According to vdW-DF-cx, MgSnSTe (Amm2) (remark: doubtful: it includes the strain energy of another functional's geometry) has a heat of formation of -0.7 eV/atom.

According to EAM (force field), Co$_3$Cu$_5$ (Pmm2) has a min. optical phonon freq. at Γ (imag. as negative) of 77.02 1/cm.

At the TPSS level, NbW3S3Se5 (P3m1) (at 3 GPa) shows a density of states N(E) averaged over approximately E$_F$ ± 0.4 eV of 0.231 states/eV per atom.

At the PET-OMat-S (machine-learned potential) level, NiIn$_5$ (I4/mcm) (-1.5% (001) biaxial strain) shows a volume per atom of 23 Å³ per atom.

At the r2SCAN level, ScFeC$_2$ (P4/nmm) shows a density of states N(E) averaged over approximately E$_F$ ± 0.2 eV of 0.405 states/eV per atom, a spin polarization around the Fermi energy of -23.37 % and a max. atomic spin moment m$_s$ of 2.083 μ_B.

At the r2SCAN level, K$_3$AsP$_2$ (C2/c) (uniaxial strain ∥ [100]: -0.8%) shows a CBM effective mass of 1.48 m₀.

At the HSE06+D3 level, SO2 (Aea2) (at 2 GPa) shows a first-shell S bond distance (max.) of 1.423 angstrom and a volume strain ε$_V$ of -15.59 %.

According to MS-PBEl, MnPdP (Pmmn) (AFM ↑↑↓↓) has a magnetic moment of 0.0 μB per atom.

At the PBEsol level, Al3In2N5 (Immm) (on the lattice of Sc3In2N5) shows a computed direct gap E$_g$,dir of 1.008 eV.

At the SevenNet-l3i5 (machine-learned potential) level, Mg$_2$CdSnSe$_4$ (Fmmm) shows a bulk modulus B of 55 GPa.

At the LDA level, Pt$_3$PdNi$_4$ (P4mm) shows a min. optical phonon freq. at Γ (imag. as negative) of 60.99 1/cm.

According to r2SCAN+rVV10, SrCaSCl$_2$ (P2/m) has a lattice parameter a of 7.259 angstrom, a b-axis lattice constant of 4.171 angstrom, a unit-cell edge length c of 9.431 angstrom, a ρ of 2.786 g/cm³, a mean nearest-neighbour distance of 2.794 angstrom and an angle between the a and c axes of the conventional cell of 105.7 °.

According to HSE06, Hf$_5$ZrMnCd$_5$ (Imm2) has a computed E$_g$ of 0.0 eV.

According to MACE-MPA-0 (machine-learned potential), Fe$_5$Zn (Cmmm) has a min. optical phonon freq. at Γ (imag. as negative) of 96.53 1/cm.

According to MS-B86bl, Ti$_3$Rh$_2$Cu$_2$Al (Pmm2) (+2.4% (001) biaxial strain) has a density of states N(E) averaged over approximately E$_F$ ± 0.2 eV of 0.892 states/eV per atom.

According to PBEsol, MgTaRuIr (F$\bar{4}$3m) has a computed E$_g$ of 0.0 eV.

According to MS2, Zr$_4$B$_3$C (Pm$\bar{3}$m) has a density of states N(E) averaged over approximately E$_F$ ± 0.2 eV of 0.490 states/eV per atom.

According to PBEsol, Mn$_2$InN (P6$_3$/mmc) (remark: not the ground state; without LO-TO splitting) has a highest optical phonon frequency at Γ of 490 1/cm.

At the HSE06 level, Ir4AgCu (Amm2) (+1.2% uniaxial strain along [010]) shows a volume per atom of 14 Å³ per atom.

According to PBEsol, PdTeSe (Pmn2$_1$) has a Θ$_D$ (elastic) of 176.0 K. Experimentally, PdTeSe (alloy, CdI2-type 1T, Se/Te disordered, P-3m1) has a Debye temperature of 213 K (calorimetric, specific heat).

According to r2SCAN+rVV10, Ru$_4$Au$_5$ (I4/mmm) has a volume per atom of 16 Å³ per atom.

According to GFN1-xTB (tight binding), NbPtS4 (P2/m) (remark: doubtful: it relaxed to a cell whose proportions differ from the given one's by over 8%; without LO-TO splitting) has a highest optical phonon frequency at Γ of 389 1/cm.

At the r2SCAN level, FeCo$_4$Ni$_2$Pd (Pm) shows a lattice parameter a of 4.321 angstrom, a b-axis lattice constant of 2.564 angstrom, a unit-cell edge length c of 8.434 angstrom, a ρ of 9.330 g/cm³, a mean nearest-neighbour distance of 2.454 angstrom and an angle between the a and c axes of the conventional cell of 101.1 °.

At the mBJ level, CaIn$_2$SiO$_6$ (Cc) shows a computed E$_g$ of 4.0 eV.

According to rSCAN, Hf2CSe (P63/mmc) has a density of states N(E) averaged over approximately E$_F$ ± 0.2 eV of 0.168 states/eV per atom.

At the SOGGA level, Hf$_4$Si$_2$CO (P$\bar{3}$m1) shows a volume per atom of 15 Å³ per atom.

At the PBEsol level, Ru$_3$Ir$_2$Co$_2$ (R$\bar{3}$m) shows a heat of formation of 0.1 eV/atom.

According to PBEsol, Mg$_2$LaBiO$_6$ (R3) (R3 site ordering, fraction of unlike pairs = 25%) has an E − E(R3 order, 100% unlike pairs) of 37.53 meV per atom.

At the r2SCAN level, LiOsCl$_6$ (R$\bar{3}$) shows a CBM effective mass of 1.08 m₀.

At the PET-MAD-S 1.6+D3(BJ) (machine-learned potential) level, PAt$_3$ (R$\bar{3}$) (remark: doubtful: it relaxed to a cell whose proportions differ from the given one's by over 8%) shows a volume per atom of 42 Å³ per atom.

At the SCAN+rVV10 level, Mg$_2$HfAl (P4/mmm) shows a density of states N(E) averaged over approximately E$_F$ ± 0.2 eV of 0.409 states/eV per atom and an average Fermi velocity of 5.655 10⁵ m/s.

At the r2SCAN level, LaCoNb$_2$O$_7$Cl (P4/mmm) shows a heat of formation of -2.8 eV/atom.